Calculated properties

With DFT (PBE), we obtain for Mn2PdZn (P4/mmm) (-0.5% biaxial strain in the (001) plane) a mean density of states in a window of roughly ±0.4 eV centred on EF of 0.797 states/eV per atom, a maximum site-projected spin moment of 3.665 μB, an E_strained − E_unstrained of 0.075 meV per atom and an average of the two in-plane principal stresses (tension taken as positive) of -0.089 GPa.
With DFT (PBEsol), we obtain for ordered Hg0.5Zn0.5Te (#156) (at the lattice parameters of CdZnTe2) a lowest optical phonon frequency at Γ (imaginary shown as negative) of 24.09 cm^-1.
Calculations on Ca2O8TeW (#82) ((100) biaxial strain, ε = -1%) with r2SCAN meta-GGA yield an E_strained − E_unstrained of 1.484 meV per atom and an average of the two in-plane principal stresses (tension taken as positive) of -1.408 GPa.
Calculations on CuAu-I Al0.5In0.5As (-0.8% uniaxial strain parallel to [110]) with PBEsol+D3 yield a directionally averaged hole effective mass (harmonic mean) of 0.123 m0, an E_strained − E_unstrained of 0.297 meV per atom and an axial stress under uniaxial loading (tensile positive) of -0.454 GPa.
With r2SCAN+rVV10, we obtain for AlSn2 (#139) (-4.5% uniaxial strain parallel to [110]) a mean density of states in a window of roughly ±0.2 eV centred on EF of 0.477 states/eV per atom.
Calculations on CrMoSb4 (#3) ((010) biaxial strain, ε = -3%) with PET-OMat-S (machine-learned potential) yield an E_strained − E_unstrained of 22.87 meV per atom and an average of the two in-plane principal stresses (tension taken as positive) of -5.228 GPa.
With PET-MAD-S 1.6+D3(BJ) (machine-learned potential), we obtain for WSTe (P-6m2) (+2.4% biaxial strain in the (0001) plane, other dimensions held) (remark: without LO-TO splitting) a highest Γ-point phonon frequency of 400 cm^-1.
Calculations on Heusler MnNi2Ge (Fm-3m) with r2SCAN meta-GGA yield a lowest optical phonon frequency at Γ (imaginary shown as negative) of 147.9 cm^-1.
With MACE-MPA-0+D3(BJ) (machine-learned potential), we obtain for ordered AlP0.5As0.5 (#156) ((0001) biaxial strain, ε = +1.5%) an E_strained − E_unstrained of 5.387 meV per atom and an average of the two in-plane principal stresses (tension taken as positive) of 2.655 GPa.
Calculations on Bi4F6Mn3O6 (#217) with PBE+U yield a calculated gap between occupied and unoccupied bands at the sampled k-points (may overestimate the band gap, reported as 0 below 0.1 eV) of 1.18 eV.
Calculations on CuI4In (#166) ((0001) biaxial strain, ε = -1.5%) with PBE+D3(BJ) yield a lattice parameter along the a axis of 4.025 angstrom, a lattice parameter c of 79.62 angstrom, a ρ_calc of 6.118 g cm⁻³, a mean nearest-neighbour distance of 2.918 angstrom, a shortest center-to-vertex distance in the In coordination polyhedron of 3.047 angstrom and a longest In–X distance (X = first-shell neighbor) of 3.052 angstrom.
With optB88-vdW, we obtain for L12 NiPt3 (Pm-3m) a lowest optical phonon frequency at Γ (imaginary shown as negative) of 116.6 cm^-1.
Calculations on delafossite CuO2Sc (#166) (+1.2% uniaxial strain parallel to [0001]) with rigid-ion Morse (force field) yield an E_strained − E_unstrained of 2.628 meV per atom and an axial stress under uniaxial loading (tensile positive) of 5.471 GPa.
With r2SCAN meta-GGA, we obtain for a nanosheet of Br4NiSn a calculated energy gap of 0.95 eV.
Calculations on galena (PbS) (#225) ((001) biaxial strain, ε = -1%) with PET-OMat-S (machine-learned potential) (remark: without LO-TO splitting) yield a highest Γ-point phonon frequency of 65 cm^-1. When unstrained PbS (Fm-3m) is measured, the highest zone-centre phonon is 65.04 cm⁻¹ (300 K, zone-centre TO phonon).
With rigid-ion Morse (force field), we obtain for SnSi3O8 (P3) (+1.5% biaxial strain in the (0001) plane) an E_strained − E_unstrained of 3.391 meV per atom and an average of the two in-plane principal stresses (tension taken as positive) of 1.906 GPa.
Calculations on rock-salt CaS with DFT (PBE) yield a volume of 23.4 Å³ per atom. In experiments on CaS (Fm-3m), the volume is 23.03 Å³/atom (diffraction).
Calculations on I7Nb3Se (#186) (at p = 2 GPa) with PBE+D3(BJ) yield a volume of 28.4 Å³ per atom.
With RPBE, we obtain for cubic HfO3Pb (remark: doubtful) a directionally averaged hole effective mass (harmonic mean) of 1.778 m0.
Calculations on O6Sr2TiZr (#99) with PBE+rVV10L yield a ΔEf of -3.27 eV/atom.
Calculations on As2Na2Sn (#72) with SCAN yield a calculated min. direct gap of 1.129 eV.
With DFT (PBEsol), we obtain for ordered Ga0.25In0.75N (#215) a volume of 14.4 Å³ per atom.
Calculations on O6Pb2TiZr (#38) ((001) biaxial strain, ε = +3%) with MACE-MPA-0 (machine-learned potential) yield a volume of 14.9 Å³ per atom.
With r2SCAN meta-GGA, we obtain for CuAu-ordered GaP0.5As0.5 (#115) ((001) biaxial strain, ε = -3%) an E_strained − E_unstrained of 17.90 meV per atom and an average of the two in-plane principal stresses (tension taken as positive) of -4.571 GPa.